Computed values

HISS gives a neutral Hf vacancy (site 2 of 2) in Hf2TiGeO8 (P2) (36-atom cell) a calculated largest energy gap near the Fermi level of 3.424 eV, a calculated electronic gap between occupied and empty levels of 3.424 eV, a net spin magnetisation per cell of 4 μ_B and a maximum site-projected spin moment of 1.194 μ_B.

GGA-PBEsol predicts that monoclinic ordered PbSe0.5Te0.5 (Pm) has a calculated largest energy gap near the Fermi level of 0.530 eV and a calculated electronic gap between occupied and empty levels of 0.530 eV. In the lab, PbSe0.5Te0.5 (alloy, Fm-3m) shows a band gap of 0.3 eV (300 K, optical gap).

LC-ωPBE gives In2Al6As7Sb (P3m1) (remark: doubtful) a calculated largest energy gap near the Fermi level of 4.416 eV and a calculated electronic gap between occupied and empty levels of 4.416 eV.

HSE gives a Se(P) center in rhombohedral Fr4P2Zn (R-3m) (1-in-8 replacement) a calculated largest energy gap near the Fermi level of 0.566 eV and a calculated electronic gap between occupied and empty levels of 0.000 eV.

RS-DDH predicts that a neutral V(Nb) center in cubic AlMg4NbO8 (F-43m) (supercell size: 56 atoms) (remark: doubtful) has a calculated largest energy gap near the Fermi level of 2.780 eV.

HSE predicts that a neutral H(i) center in tetragonal BiMnNa (P4/nmm) (supercell size: 24 atoms) has a calculated largest energy gap near the Fermi level of 0.360 eV and a calculated electronic gap between occupied and empty levels of 0.000 eV.

HSE gives Cd substituting for Mg in EuMg2H6 (P4/mmm) (1 in 8) a calculated largest energy gap near the Fermi level of 1.611 eV, a calculated electronic gap between occupied and empty levels of 1.611 eV, a net spin magnetisation per cell of 28 μ_B and a maximum site-projected spin moment of 6.842 μ_B.

HSE gives a neutral Mn(i) center in trigonal BaMnO8S2 (P321) (supercell size: 36 atoms) a calculated largest energy gap near the Fermi level of 3.307 eV, a calculated electronic gap between occupied and empty levels of 0.489 eV, a net spin magnetisation per cell of 18 μ_B and a maximum site-projected spin moment of 4.260 μ_B.

r2SCAN+D3(BJ) gives a Ta(Ti) center in perovskite calcium titanate (Pnma) (1-in-8 replacement) a calculated largest energy gap near the Fermi level of 2.986 eV and a calculated electronic gap between occupied and empty levels of 0.000 eV. In experiments on undoped CaTiO3 (Pnma), the band gap is 3.5 eV (powder).

vdW-DF predicts that a Nb(Bi) center in rhombohedral AlBiO3 (1-in-8 replacement) has a calculated largest energy gap near the Fermi level of 2.557 eV and a calculated electronic gap between occupied and empty levels of 0.000 eV.

r²SCAN predicts that Ti substituting for Nb in NbVO5 (C2/m) (1 in 6) has a calculated largest energy gap near the Fermi level of 1.756 eV and a calculated electronic gap between occupied and empty levels of 0.988 eV.

r²SCAN predicts that InGaAl5P7 (R3m) has a calculated largest energy gap near the Fermi level of 1.426 eV and a calculated electronic gap between occupied and empty levels of 1.426 eV.

DD-r2SCANH gives a Sb(Zn) center in tetragonal ordered Mg0.5Zn0.5S (P-4m2) (1-in-8 replacement) (remark: doubtful) a calculated largest energy gap near the Fermi level of 1.907 eV.

HSE06+D3(BJ) gives monoclinic GeO8S2 (C2/m) a calculated largest energy gap near the Fermi level of 5.755 eV and a calculated electronic gap between occupied and empty levels of 5.755 eV.

HSE gives a neutral V(Ba) center (9-fold site) in tetragonal Ba3S7Ti2 (I4/mmm) (supercell size: 24 atoms) a calculated largest energy gap near the Fermi level of 0.346 eV and a calculated electronic gap between occupied and empty levels of 0.000 eV.

HSE gives Cd2HgS2Se (I-4m2) a calculated largest energy gap near the Fermi level of 1.282 eV and a calculated electronic gap between occupied and empty levels of 1.282 eV.

HSE predicts that a neutral V(Cd) center in tetragonal cadmium gallate (P-42m) (supercell size: 28 atoms) (remark: doubtful) has a calculated largest energy gap near the Fermi level of 2.047 eV. Experiment gives undoped CdGa2O4 (Fd-3m) a band gap of 3.5 eV (powder, diffuse reflectance).

DD-PBE0 gives a neutral V(Mn) center in monoclinic Mn2O3Ra (C2/m) (supercell size: 36 atoms) a calculated largest energy gap near the Fermi level of 2.167 eV, a calculated electronic gap between occupied and empty levels of 2.167 eV, a net spin magnetisation per cell of 3 μ_B and a maximum site-projected spin moment of 4.190 μ_B.

HSE predicts that monoclinic RbSc5Te8 (C2/m) has a calculated largest energy gap near the Fermi level of 1.097 eV and a calculated electronic gap between occupied and empty levels of 1.097 eV.

HSE gives a Li(Pb) center in tetragonal lead(II) oxide (I4/m) (1-in-12 replacement) a calculated largest energy gap near the Fermi level of 1.837 eV and a calculated electronic gap between occupied and empty levels of 0.000 eV. In the lab, undoped PbO (phase not stated) shows a band gap of 1.9 eV (298 K).

GGA-PBEsol gives tetragonal Cl5Cs2NbO (I4mm) a calculated largest energy gap near the Fermi level of 2.090 eV and a calculated electronic gap between occupied and empty levels of 2.090 eV.

r²SCAN gives Sb substituting for Si (site 1 of 2) in LaYSiO5 (Pc) (1 in 4) a calculated largest energy gap near the Fermi level of 2.060 eV and a calculated electronic gap between occupied and empty levels of 0.994 eV.

GGA-PBEsol predicts that a neutral V(C) center in hexagonal AlCOY (P63mc) (supercell size: 32 atoms) has a calculated largest energy gap near the Fermi level of 0.604 eV and a calculated electronic gap between occupied and empty levels of 0.000 eV.

vdW-DF-cx gives monoclinic Cu2KNbSe4 (Pm) a calculated largest energy gap near the Fermi level of 1.544 eV and a calculated electronic gap between occupied and empty levels of 1.544 eV.